CoPd3 (P4/mmm), (110) surface, 3.8 Å film by PBEsol -> net spin moment 0.7 μ_B/atom
InGaCrAlO6 (R3) by r²SCAN -> theoretical band gap E_g 2.5 eV
orthorhombic ordered AlAs0.5Sb0.5(110) (Amm2), 7.7 Å film by N12-SX -> electronic DOS in a window of about ±0.2 eV centered on the Fermi energy 0.078 states/eV per atom
Ta2Nb3CN4 (P-6m2), Zr substituting for Nb (site 2 of 2), 1 in 12 by r²SCAN+rVV10 -> substitutional energy -0.2 eV
tetragonal ZrY2P3(100) (I4/mmm), 7.7 Å film by PBEsol -> workfunction 3.7 eV
Zr2Zn3 (Cmcm), (001) surface, 8.4 Å film by r²SCAN+SOC (remark: doubtful: it includes the strain energy of another functional's geometry) -> γ_surf 1.8 J/m2
cubic Ga2PdRu(110) (Fm-3m), 4.3 Å film by BEEF-vdW (remark: doubtful: it includes the strain energy of another functional's geometry) -> γ_surf 1.2 J/m2
orthorhombic AlMn3B4 (Pmmm), C_B (8-fold site), 1 in 16 by GAM -> electronic DOS in a window of about ±0.4 eV centered on the Fermi energy 0.504 states/eV per atom, degree of spin polarisation around E_F 17.54 %, net magnetic moment of the simulation cell (spin only) 16.93 μ_B, highest spin moment of any atom 2.089 μ_B
orthorhombic SnSrO3 (Imma), Ag_Sn, 12.5% Ag by HSE06 (remark: doubtful) -> theoretical largest spacing between adjacent energy levels near the Fermi level 1.455 eV; vs experiment: undoped SnSrO3 (Pnma): optical gap 4.1 eV (roughly, an indirect gap, at an unstated temperature)
hexagonal Zn3Ir2Ti3 (P-62m), neutral Zn_i, 24-atom cell, from the pure elements by rev-vdW-DF2 (remark: doubtful: it includes the strain energy of another functional's geometry) -> E_f -0.2 eV
Lu4Zr3O12 (P-1) by HSE06 -> theoretical largest spacing between adjacent energy levels near the Fermi level 5.851 eV, theoretical energy of the lowest unoccupied state relative to the highest occupied state 5.851 eV
triclinic SnMnSe4 (P-1) by rev-vdW-DF2 -> theoretical band gap E_g 0.0 eV